Crystal & Space group & Functional & Result & experimental value \\
\hline
Pa2AsN2 & P-3m1 & r2SCAN & mean atomic volume 18 A^3/atom & - \\
CsPaB$_2$O$_6$ & Pmn2$_1$ & r2SCAN & theoretical band gap 3.6 eV & - \\
AgCu$_4$Tb & F-43m, no. 216 & r2SCAN & unscreened Drude ħω_p 3.47 eV; lowest bulk plasmon energy 10.23 eV; −ε$_1$/ε$_2$ at 633 nm 0.13; solar absorptance of an opaque sample 36 %; fraction of daylight transmitted by a 10-nm-thick film 24 %; average interband ε₂ between 800 and 2500 nm 38 & - \\
Ag$_3$SiP$_7$ & P2$_1$/m & r2SCAN & formation energy relative to the convex hull 23 meV per atom; energy of cohesion 3.42 eV per atom; D$_{calc}$ 4.58 g/cm^3 & - \\
AgZn$_3$Ga$_3$ & P6$_3$/m & r2SCAN & electric field gradient V$_{zz}$ at Ga -1.39 ×10²¹ V/m²; asymmetry parameter of the electric field gradient at Ga 0.46; Ga quadrupolar coupling constant C$_Q$ (absolute value) 5.74 MHz; highest NQR transition frequency for Ga 2.97 MHz & - \\
Ba$_3$CdTe$_2$O$_9$ & P$\bar{3}$m1 & HSE06 & theoretical band gap 0.0 eV & - \\
NaSrZn$_2$F$_8$ & I$\bar{4}$ & r2SCAN & worst-axis ρ$_{0λ}$ 120 ×10⁻¹⁶ Ω m²; spin polarisation of the current -100 % & - \\
rock-salt CrN & Fm-3m & r2SCAN & compression modulus 268 GPa & bulk modulus 257 GPa (powder, 300 K, synchrotron X-ray diffraction in a large-volume press) \\
C14H10Br2N2 & P21/c & r2SCAN+rVV10 shifted to the HSE06 gap & RI (long-wavelength limit) 1.98; high-frequency dielectric constant 3.93; index of refraction at 589 nm 2.12; long-wavelength birefringence 0.643; 589 nm birefringence 0.883; absorption threshold for vertical transitions at α = 1 μm⁻¹ 3.19 eV & - \\
ScHfAg & Cmcm & r2SCAN & distance between the nearest scandium and silver atoms 2.97 angstrom; distance between the nearest hafnium and silver atoms 3.01 angstrom & - \\
cobalt manganite & P4$_1$ & r2SCAN+U & VB effective density of states at 300 K 1.5e+20 cm^-3; spacing between the uppermost valence band and the next one of like spin 0.00 eV; energy separation between the spin-up and spin-down valence-band maxima 0.36 eV & - \\
Ca$_2$LaZn$_2$ & P4/mbm & r2SCAN & interband contribution to ε$_2$ at 0.5 eV 49; interband contribution to ε$_2$ at 0.75 eV 38; interband contribution to ε$_2$ at 1 eV 29; interband contribution to ε$_2$ at 1.25 eV 26; interband contribution to ε$_2$ at 1.5 eV 20; interband contribution to ε$_2$ at 2 eV 14 & - \\